Simulation summary

With PBE+D3(BJ), we obtain for indium monosulfide [C2/m] a hole eff. mass (directional harmonic avg.) of 0.303 m_0.
Calculations on N₂TiVW₂ [C222] with r²SCAN yield a ρ of 11.87 g/cm³, a mean nearest-neighbour distance of 2.080 Å, an a-axis length of 5.962 Å, a lattice constant b of 7.775 Å and a length of lattice vector c of 5.968 Å.
Calculations on LaNaO₆Zr₂ [Pmma] (biaxially strained by +2.4% in the (010) plane) with r²SCAN yield an E_strained − E_unstrained of 15.04 meV/atom and a direction-averaged in-plane stress σ_ip (positive for tension) of 7.413 GPa.
With PET-MAD-S 1.6+D3(BJ) (machine-learned potential), we obtain for WSTe [P-6m2] (remark: without LO-TO splitting) an ω_max(Γ) of 409 cm-1.
Calculations on HfSi3O8 [Fmm2] with SevenNet-0 (machine-learned potential) yield a formation energy per atom of -2.96 eV/atom.
Calculations on ordered Mg₀.₅Zn₀.₅Au₃ [P4/mmm] with LDA yield a V/N of 16.3 Å³/atom.
With GW (G₀W₀@PBE), we obtain for ordered PbZr₀.₅Ti₀.₅Se₃ [Cm] a calculated VBM–CBM gap of 1.04 eV.
With LDA, we obtain for hexagonal MnPtGa [P63/mmc] (spins alternating (10-10) planes) a total magnetic moment per atom of 0.00 μB per atom. Experimentally, MnPtGa (Ni2In type, P63/mmc) has a saturation moment per atom of 1.05 μB (powder, magnetometry).
With GGA-PBE, we obtain for ordered Mg₀.₂₅Cd₀.₂₅Zn₀.₅S [P3m1] a V/N of 22.4 Å³/atom.
With PET-MAD-S 1.6 (machine-learned potential), we obtain for HgN₂Si [P3m1] a V/N of 12.3 Å³/atom.
Calculations on Cl₃K₅Te [P6̄2m] with HSE06 yield a calculated VBM–CBM gap of 1.27 eV.
With LDA, we obtain for ordered In₀.₈Al₀.₂P₀.₄Sb₀.₆ [Imm2] ((001) plane strained biaxially by +1%, remaining dimensions unchanged) a calculated VBM–CBM gap of 0.00 eV.
Calculations on Na₂NiO₂ [Cmc2₁] with GGA-PBE (remark: doubtful) yield a calculated VBM–CBM gap of 0.80 eV.
With GGA-PBEsol, we obtain for C₂N₅Nb₆W [P3m1] (biaxially strained by +1.5% in the (0001) plane) an a-axis length of 2.991 Å, a length of lattice vector c of 19.84 Å, a ρ of 9.025 g/cm³, a mean nearest-neighbour distance of 2.211 Å, a minimum distance from Nb to its nearest neighbors of 2.204 Å and a maximum distance from Nb to its first-shell neighbors of 2.311 Å.
Calculations on B₄Co₅Gd₃Mn₆ [P6/mmm] with PBE+U yield a formation energy per atom of -0.21 eV/atom.
Calculations on Sc2Al2BN5 [R3m] with PET-MAD-S 1.6 (machine-learned potential) yield a lowest zone-centre optic mode frequency (negative when imaginary) of -191.1 cm-1.
Calculations on CNTi₂ [P4/mmm] (biaxially strained by +2% in the (001) plane) with GGA-PBEsol yield a V/N of 9.9 Å³/atom.
Calculations on CaMnOS [Pmmm] with GGA-PBE yield a V/N of 17.6 Å³/atom.
With GGA-PBE, we obtain for Pd2Co2GeSi3 [Pm] a calculated VBM–CBM gap of 0.00 eV.
Calculations on BiC₂Ta [P3m1] with PBE+D3(BJ) yield an a-axis length of 3.585 Å, a length of lattice vector c of 18.70 Å, a ρ of 9.907 g/cm³ and a mean nearest-neighbour distance of 2.170 Å.
With LDA, we obtain for wurtzite ZnS [P63mc] a calculated VBM–CBM gap of 2.02 eV. When it is measured, the band gap is 3.91 eV (2H, 2 K, gap at Gamma).
Calculations on Ba₂BiNbO₆ [P4/mmm] with GGA-PBE yield a V/N of 16.2 Å³/atom.
Calculations on Br₄K₆O [R3̄c] with r²SCAN yield a V/N of 32.5 Å³/atom.
With LDA, we obtain for Ti₇V [P6̄m2] a calculated VBM–CBM gap of 0.00 eV.
Calculations on FePt [P6̄m2] with GGA-PBE yield a density of states within about 0.2 eV of the Fermi energy of 0.759 states/eV per atom, an avg. Fermi velocity v_F of 4.085 10⁵ m/s, a spin polarization around the Fermi energy of -48.77 % and a maximum atom-resolved spin moment of 2.813 Bohr magnetons. Experiment gives FePt (P4/mmm) an ordered moment of 2.8 μB (for Fe).
With PW91, we obtain for In6As [R-3m] a density of states within about 0.4 eV of the Fermi energy of 0.452 states/eV per atom.
With Stillinger-Weber (force field), we obtain for Cd3Zn4S4Se3 [R3m] a Hill shear modulus of 36.17 GPa, an aggregate Young's modulus Y (VRH) of 92.94 GPa, an elastic tensor component C11 of 121.4 GPa, an elastic tensor component C12 of 46.23 GPa, an elastic tensor component C13 of 45.32 GPa and an elastic tensor component C33 of 131.6 GPa.
With GGA-PBEsol, we obtain for Cl₆Cs₄Zn [Im3̄m] (at 1.5 GPa) a lowest zone-centre optic mode frequency (negative when imaginary) of 35.99 cm-1 and an ε_∞ (isotropic average) of 2.600.
With PET-OMat-S (machine-learned potential), we obtain for VFe [Pm-3m] (-0.5% biaxial strain in the (001) plane) a V/N of 11.9 Å³/atom. In experiments on unstrained VFe (Pm-3m), the volume is 12.32 Å³/atom (diffraction).
Calculations on CoO₂Pd delafossite (biaxially strained by +2% in the (0001) plane) with PET-OMAD-S (machine-learned potential) yield an E_strained − E_unstrained of 9.653 meV/atom and a direction-averaged in-plane stress σ_ip (positive for tension) of 7.386 GPa.
Calculations on NaLiBi2O6 [R3] with mBJ (remark: doubtful) yield a hole eff. mass (directional harmonic avg.) of 3.089 m_0.
Calculations on ThSi [P63/mmc] (started as NiAs type) with r²SCAN yield a density of states within about 0.2 eV of the Fermi energy of 0.719 states/eV per atom, an avg. Fermi velocity v_F of 3.863 10⁵ m/s and a relative total energy (Pnma phase taken as zero) of 301.0 meV/atom.